Computed values

According to PBE+D3, BiSbSeTe2 [C2/m] has a formation energy of -0.24 eV/atom.

According to PET-OMAD-S (machine-learned potential), Lu4Se3S [Pm-3m] has a formation energy of -1.55 eV/atom.

At the SevenNet-l3i5 (machine-learned potential) level, RuMgN2 [R3m] shows a formation energy of -0.13 eV/atom.

According to optB88-vdW, PtAs2 [C2/m] (remark: doubtful: it includes the strain energy of another functional's geometry) has a formation energy of -0.04 eV/atom. Experimentally, PtAs2 (Pa-3) has a formation enthalpy of -175.7 kJ/mol (powder, 298 K, torsion effusion decomposition pressures).

At the rev-vdW-DF2 level, ordered BiSbS1.5Te1.25Se0.25 [Pm] shows a formation energy of -0.32 eV/atom.

At the PBEsol level, a 2D form of ordered GeTe0.25S0.75 (remark: doubtful: it includes the strain energy of another functional's geometry) shows a formation energy of -0.13 eV/atom.

At the LDA level, ordered W0.5Mo0.5O3 [Pm] (remark: doubtful: it includes the strain energy of another functional's geometry) shows a formation energy of -2.33 eV/atom.

According to PW91, In2AgNiPd [P3m1] (remark: doubtful: it includes the strain energy of another functional's geometry) has a formation energy of -0.14 eV/atom.

At the PBE level, ordered Cd0.5Mg0.25Zn0.25S0.5Se0.5 [Fmm2] shows a formation energy of -0.82 eV/atom.

At the MACE-MPA-0 (machine-learned potential) level, a 2D form of IrCoCl6 [C2] (1 layer thick) (remark: doubtful: it includes the strain energy of another functional's geometry) shows a formation energy of -0.64 eV/atom.

According to PET-OMat-S (machine-learned potential), TaZrTe3S [Pm] (remark: doubtful: it includes the strain energy of another functional's geometry) has a formation energy of -0.74 eV/atom.

At the r2SCAN level, CdHg4ZnSe3Te3 [Cm] shows a formation energy of -0.35 eV/atom.

At the WC level, a 2D form of ordered FeS0.5Te0.5 [P21/m] (1 layer thick) (remark: doubtful: it includes the strain energy of another functional's geometry) shows a formation energy of -0.17 eV/atom.

According to r²SCAN+D3(BJ)-ATM, Mo3S4Se2 [Cm] (remark: doubtful: it includes the strain energy of another functional's geometry) has a formation energy of -0.95 eV/atom.

At the LDA level, ordered InAs0.8Sb0.2 [R3m] (remark: doubtful: it includes the strain energy of another functional's geometry) shows a formation energy of -0.17 eV/atom.

At the PBEsol level, GaSc5ZrTe2 [Amm2] shows a formation energy of -0.77 eV/atom.

At the r2SCAN level, Si3GeCSn [P1] (remark: doubtful: it includes the strain energy of another functional's geometry) shows a formation energy of 0.23 eV/atom.

At the SevenNet-0 (machine-learned potential) level, AlGa4InSb6 [Pm] shows a formation energy of -0.14 eV/atom.

At the SevenNet-0 (machine-learned potential) level, NaTaO3 [R3c] shows a formation energy of -2.69 eV/atom. Experimentally, NaTaO3 (orthorhombic perovskite, Pnma) has a formation enthalpy of -1378 kJ/mol (powder, 298 K, oxide melt solution calorimetry with thermochemical cycle).

At the MACE-MPA-0 (machine-learned potential) level, Rh2Cu3Al5 [Cm] shows a formation energy of -0.52 eV/atom.

According to r²SCAN+D3(BJ), In5N2P3 [R3m] (remark: doubtful: it includes the strain energy of another functional's geometry) has a formation energy of -0.09 eV/atom.

At the optB88-vdW level, a sheet of WMoSe3Te [Pmc21] (1 layer) shows a formation energy of -0.37 eV/atom.

At the rev-vdW-DF2 level, Sn4Cu [Ccce] (remark: doubtful: it includes the strain energy of another functional's geometry) shows a formation energy of -0.01 eV/atom.

According to MACE-MPA-0 (machine-learned potential), ordered Cd0.5Hg0.5Se [P3m1] has a formation energy of -0.43 eV/atom.